Crystal, Symmetry, System, Theory, Remark, Result, expt.
MnFe₂Pt, P3m1, -, PBE, doubtful, N(E) within ~0.2 eV of EF 1.612 states/eV per atom; average Fermi velocity 1.895 10⁵ m/s; spin polarization ratio near the Fermi energy -8.93 %; maximum atom-resolved spin moment 2.777 μ_B, -
L10 CoNi, -, -, PBEsol, -, N(E) within ~0.2 eV of EF 1.107 states/eV per atom; average Fermi velocity 3.356 10⁵ m/s; spin polarization ratio near the Fermi energy -73.31 %; Voigt–Reuss–Hill shear modulus 120.3 GPa; E_VRH 308.5 GPa; elastic constant C11 447.9 GPa, "CoNi (fcc, Fm-3m): shear modulus = 69.6 GPa, Young's modulus = 183.4 GPa (tensile test)"
SnSi₃CGe₃, Pmm2, -2.4% biaxial strain in the (001) plane, GFN1-xTB (tight binding), -, N(E) within ~0.2 eV of EF 0.128 states/eV per atom; ΔE vs. the undeformed cell 10.13 meV atom⁻¹; average in-plane stress (σxx + σyy)/2 (tensile > 0) -3.388 GPa, -
ordered NiGe₀.₂₅Si₀.₇₅, Pm, -, PW91, -, N(E) within ~0.2 eV of EF 0.306 states/eV per atom, -
ordered HgMnSe₀.₅Te₁.₅, P3m1, -, r²SCAN, doubtful: it relaxed to a cell whose proportions differ from the given one's by over 8%, N(E) within ~0.2 eV of EF 0.299 states/eV per atom; spin polarization ratio near the Fermi energy 77.15 %; maximum atom-resolved spin moment 3.518 μ_B, -
HfNiGe₂Si₂, F222, on the lattice of TiNiGe2Si2, PW91, -, N(E) within ~0.2 eV of EF 0.532 states/eV per atom, -
AgAl, R3̄m, +2.4% biaxial strain in the (0001) plane, LDA, -, N(E) within ~0.2 eV of EF 0.344 states/eV per atom; average Fermi velocity 10.40 10⁵ m/s; ΔE vs. the undeformed cell 10.29 meV atom⁻¹; average in-plane stress (σxx + σyy)/2 (tensile > 0) 4.240 GPa, -
PtPdNi₂Si₄, Pm, -, PW91, -, N(E) within ~0.2 eV of EF 0.344 states/eV per atom, -
RuRhAg2, P4/mmm, -, PBE, -, N(E) within ~0.2 eV of EF 1.778 states/eV per atom; average Fermi velocity 2.418 10⁵ m/s, -
Cd2SSe, R-3m, -, PBEsol, doubtful, N(E) within ~0.2 eV of EF 0.114 states/eV per atom, -
GaBAsSb, R3m, at 7.5 GPa, LDA, -, N(E) within ~0.2 eV of EF 0.344 states/eV per atom; average Fermi velocity 9.357 10⁵ m/s, -
Li₃Ge, Fm3̄m, on the lattice of Li3Pb, PBEsol, -, N(E) within ~0.2 eV of EF 0.398 states/eV per atom; average Fermi velocity 6.654 10⁵ m/s; Voigt–Reuss–Hill shear modulus 14.20 GPa; E_VRH 31.99 GPa; elastic constant C11 21.27 GPa; elastic constant C12 10.80 GPa, -
HfTi2N3, I4/mmm, -1.2% biaxial strain in the (100) plane, PBE, -, N(E) within ~0.2 eV of EF 0.373 states/eV per atom; ΔE vs. the undeformed cell 5.206 meV atom⁻¹; average in-plane stress (σxx + σyy)/2 (tensile > 0) -6.694 GPa, -
In₂SbF, P6̄m2, at 1 GPa, rev-vdW-DF2, doubtful, N(E) within ~0.2 eV of EF 0.411 states/eV per atom, -
Ba₂HfTaO₆, P4/mmm, -, PBE, "doubtful: the k-mesh, or the interpolation on it, may be too coarse", N(E) within ~0.2 eV of EF 0.202 states/eV per atom, -
cubic perovskite KCrF₃, -, -, PBEsol, -, N(E) within ~0.2 eV of EF 0.183 states/eV per atom; spin polarization ratio near the Fermi energy 100 %; maximum atom-resolved spin moment 3.508 μ_B, "KCrF3 (C2/m): ordered moment = 3.34 μB (for Cr, at 10 K, by neutron diffraction, on a polycrystal)"
LuYIn₄Ga₂, Pmm2, "+3% biaxial strain in the (001) plane, other dimensions held", PBEsol, -, N(E) within ~0.2 eV of EF 0.413 states/eV per atom; ΔE vs. the undeformed cell 16.62 meV atom⁻¹; average in-plane stress (σxx + σyy)/2 (tensile > 0) 4.121 GPa, -
SrRuO₃, I4/mcm, -, revPBE, -, N(E) within ~0.2 eV of EF 0.451 states/eV per atom; spin polarization ratio near the Fermi energy -28.97 %; maximum atom-resolved spin moment 1.236 μ_B, "SrRuO3 (Pnma): ordered moment = 1.4 μB (for Ru, at a low temperature, by neutron diffraction, on a powder)"
VMoCl₄, P2/m, -, WC, -, N(E) within ~0.2 eV of EF 0.380 states/eV per atom; spin polarization ratio near the Fermi energy 56.86 %; maximum atom-resolved spin moment 1.936 μ_B, -
B27 FeB, -, -, PBE, -, N(E) within ~0.2 eV of EF 0.798 states/eV per atom; spin polarization ratio near the Fermi energy -72.16 %; maximum atom-resolved spin moment 1.233 μ_B, "ordered moment = 1.1 μB (for Fe, 4 K, magnetisation)"
GdCuSb₂, P4/nmm, "-1.5% biaxial strain in the (100) plane, other dimensions held", PBE, -, N(E) within ~0.2 eV of EF 0.358 states/eV per atom; spin polarization ratio near the Fermi energy -14.17 %; maximum atom-resolved spin moment 6.744 μ_B; ΔE vs. the undeformed cell 5.397 meV atom⁻¹; average in-plane stress (σxx + σyy)/2 (tensile > 0) -2.402 GPa, -
MoReS₂Se₂, Cm, -0.8% biaxial strain in the (100) plane, LAK, -, N(E) within ~0.2 eV of EF 0.382 states/eV per atom, -
SnSbCl, P3m1, at 6 GPa, LDA, doubtful, N(E) within ~0.2 eV of EF 0.378 states/eV per atom, -
L12 Pt3Zn, Pm-3m, "+3% uniaxial strain along [001], other dimensions held", AM05, -, N(E) within ~0.2 eV of EF 0.945 states/eV per atom, -
orthorhombic NiSi, Pnma, +2.4% biaxial strain in the (100) plane, WC, -, N(E) within ~0.2 eV of EF 0.310 states/eV per atom, -
Mn₂AsBr, R3m, -, rev-vdW-DF2, -, N(E) within ~0.2 eV of EF 0.523 states/eV per atom; average Fermi velocity 2.450 10⁵ m/s; maximum atom-resolved spin moment 3.187 μ_B, -
PdNiGe₂, Pmc2₁, on the lattice of PdNiSi2, r²SCAN, -, N(E) within ~0.2 eV of EF 0.231 states/eV per atom, -
PtPdNi₂, Pmmm, -, LDA, -, N(E) within ~0.2 eV of EF 1.643 states/eV per atom; average Fermi velocity 2.377 10⁵ m/s; spin polarization ratio near the Fermi energy -60.43 %; maximum atom-resolved spin moment 0.755 μ_B, -
Hf₃ZrCN₃, Pmm2, -1% biaxial strain in the (001) plane, LAK, -, N(E) within ~0.2 eV of EF 0.265 states/eV per atom, -
Ge₃C, P3m1, -1.6% biaxial strain in the (0001) plane, GFN1-xTB (tight binding), -, N(E) within ~0.2 eV of EF 0.132 states/eV per atom; ΔE vs. the undeformed cell 5.406 meV atom⁻¹; average in-plane stress (σxx + σyy)/2 (tensile > 0) -2.978 GPa, -
NiAgAl₂, R3m, -1.5% biaxial strain in the (0001) plane, PBEsol, -, N(E) within ~0.2 eV of EF 0.446 states/eV per atom; average Fermi velocity 5.427 10⁵ m/s; average in-plane stress (σxx + σyy)/2 (tensile > 0) -3.537 GPa, -
ordered Hf₀.₈Zr₀.₂C, R3̄m, -, r²SCAN, -, N(E) within ~0.2 eV of EF 0.120 states/eV per atom, -